Simulation summary

We ran PET-OMat-S (machine-learned potential) on Al6NbRh3W2 (space group Cmmm) and found that its formation energy is -0.51 eV/atom. When a neutral Ga vacancy (VGa) in Ga2ScY2 (space group P4/mbm) (30-site supercell) is calculated with LDA, the density of electronic states g(E) within roughly 0.4 eV on either side of the Fermi level is 1.068 states/eV per atom. When a Cr atom occupying a vanadium lattice site (Cr_V) in spinel Mg2O4V (1 out of 4) is calculated with HSE (remark: doubtful: it includes the strain energy of another functional's geometry), the substitutional energy is 2.24 eV. When the Cu4Mo (110) surface (space group I4/mmm) (3.6 Å thick layer) is calculated with r2SCAN+SOC, the density of electronic states g(E) within roughly 0.2 eV on either side of the Fermi level is 0.343 states/eV per atom. We ran LDA on ilmenite-type sodium manganese trichloride and found that its electron effective mass is 4.07 m0. We ran HISS on tantalum(V) oxide (Ta2O5) (space group Pmmn) and found that its calculated largest eigenvalue gap in the neighborhood of the Fermi level is 4.546 eV and its calculated energy gap between occupied and unoccupied states is 4.546 eV. In the lab, Ta2O5 (phase not stated) shows a band gap of 4.2 eV (300 K). We ran HSE06@PBE on the tetragonal yttrium oxide chloride (100) surface (space group P4/nmm) (3.9 Å thick layer) and found that its calculated E_g^dir is 6.698 eV. We ran GGA-PBEsol on the AuInLaPd (11-20) surface (space group R3m) (4.7 Å thick layer) and found that its calculated bandgap is 0.00 eV. When Sc substituting for Ti in TiWCoPt (space group Pmmm) (1 in 8) is calculated with r²SCAN, the unit-cell parameter a is 3.689 Å, the unit-cell parameter b is 3.856 Å, the c is 3.970 Å, the ⟨d⟩ from the doped site to its 12 NNs is 2.766 Å and the ΔV_atom/V_atom is 0.898 %. We ran r²SCAN on a neutral Pt vacancy (VPt) (site 1 of 4) in GePt9Ti2 (space group P4/mmm) (24-atom supercell, referenced to the pure elements) and found that its formation energy E_f is 0.74 eV. We ran r²SCAN on Bi4FO19Rb4Sr8 (space group Fmmm) (remark: doubtful: the moment doesn't fit the electron count, so bands are partly filled on this k-mesh) and found that its largest single-site spin moment (m_max) is 0.073 μB. We ran r2SCAN+SOC on the (110) surface of TlCuHfS3 (space group Cmcm) (7.1 Å film) (remark: doubtful: it includes the strain energy of another functional's geometry) and found that its surface energy γ is 0.51 J/m^2. We ran PBEsol+DMFT on a neutral Y-on-Nb antisite (YNb) in AsNbOY (space group P4/nmm) (32-site supercell) and found that its long-time d-shell moment in the paramagnet (maximum over sites) is 0.201 μB and its largest unscreened (instantaneous) d-shell local moment is 1.744 μB. When the Cd2HgTe3 (010) surface (space group Cc) (13.8 Å thick layer) is calculated with HSE, the electron affinity is 4.07 eV. When Se substituting for P (site 2 of 2) in Al2NP (space group P3m1) (1 in 8) is calculated with N12 (remark: doubtful: it includes the strain energy of another functional's geometry), the substitutional energy is 0.39 eV. When the GaSc3Zn2 (110) surface (space group P4/mmm) (7.0 Å thick layer) is calculated with HSEsol, the work function φ is 4.08 eV. We ran EV93 on copper(II) metavanadate (CuV2O6) (space group P-1) and found that its largest single-site spin moment (m_max) is 0.582 μB. As measured, CuV2O6 (P-1) has an ordered moment of 0.7 μB (triclinic, for Cu, 0 K, powder neutron diffraction with NMR extrapolation). We ran r²SCAN on In3Lu2Ni3Y (space group Amm2) and found that its calculated bandgap is 0.00 eV. We ran HSE on a Sn atom occupying an As lattice site (SnAs) in As4Ca5P4 (space group C2/m) (1 out of 8) and found that its calculated largest eigenvalue gap in the neighborhood of the Fermi level is 0.350 eV, its calculated energy gap between occupied and unoccupied states is 0.350 eV and its largest single-site spin moment (m_max) is 0.296 μB. We ran r²SCAN on the (110) surface of GdCu2In (space group Fm-3m) (7.0 Å film) and found that its density of electronic states g(E) within roughly 0.2 eV on either side of the Fermi level is 0.524 states/eV per atom, its spin polarisation in the vicinity of the Fermi level is 7.37 % and its largest single-site spin moment (m_max) is 6.912 μB. When RuIr3 (space group P4/mmm) is calculated with r2SCAN+rVV10, the density of electronic states g(E) within roughly 0.4 eV on either side of the Fermi level is 0.865 states/eV per atom. We ran PBEsol+D3 on the (10-10) surface of wurtzite LiBr (space group P63mc) (3.6 Å film) and found that its calculated bandgap is 5.31 eV. When bulk LiBr (NaCl structure, Fm-3m) is measured, the band gap is 7.95 eV. When CaCu2Al (space group P63/mmc) is calculated with LDA (remark: doubtful), the density of electronic states g(E) within roughly 0.4 eV on either side of the Fermi level is 0.461 states/eV per atom. We ran PET-OMat-S (machine-learned potential) on AsCrPd (space group Pnma) and found that its cell volume per atom is 15.7 Å³/atom. We ran HSE on a neutral Pt vacancy (VPt) in FePt3 (space group P63/mmc) (24-site supercell) and found that its density of electronic states g(E) within roughly 0.4 eV on either side of the Fermi level is 0.392 states/eV per atom, its spin polarisation in the vicinity of the Fermi level is -17.37 % and its largest single-site spin moment (m_max) is 3.821 μB. We ran PET-OMat-S (machine-learned potential) on Fe7Pt6 (space group R-3m) and found that its elastic stiffness c44 is 54.16 GPa, its ν_VRH is 0.344, its polycrystalline P-wave velocity is 4.445 km s⁻¹, its v_t (polycrystal) is 2.167 km s⁻¹ and its θ_D^el is 310.8 K. When a neutral Fe vacancy (VFe) in FeS6Ti3 (space group P-31c) (40-site supercell) is calculated with PBEsol+DMFT, the long-time d-shell moment in the paramagnet (maximum over sites) is 3.024 μB and the largest unscreened (instantaneous) d-shell local moment is 3.154 μB. When the Ca4Ir (001) surface (space group I41/amd) (4.0 Å thick layer) is calculated with r²SCAN (remark: doubtful), the work function φ is 2.62 eV. We ran r²SCAN on AlB2-type hafnium diboride and found that its unit-cell parameter a is 3.133 Å and its c is 3.478 Å. In experiments on HfB2 (P6/mmm), a = 3.142, c = 3.476 Å. When Hf4ZrC2N3 (space group C2/m) is calculated with PET-OMAD-S (machine-learned potential) (remark: without LO-TO splitting), the highest Γ-point phonon frequency is 640 cm-1. We ran GGA-PBEsol on Co2CuPt2 (space group Imm2) (remark: without LO-TO splitting) and found that its highest Γ-point phonon frequency is 253 cm-1. When a neutral Zr vacancy (VZr) (site 1 of 3) in S3Zr2 (space group C2/m) (supercell size: 30 atoms, chemical potential limit: S-rich) is calculated with GGA-PBEsol, the formation energy E_f is -0.83 eV.